Calculated properties

In the lab, NaIO2F2 (Cmcm) shows a formation enthalpy of -848.7 kJ/mol (298 K, solution calorimetry). r2SCAN+rVV10 predicts that NaIO2F2 in Cmcm has a formation energy of -1.5 eV per atom.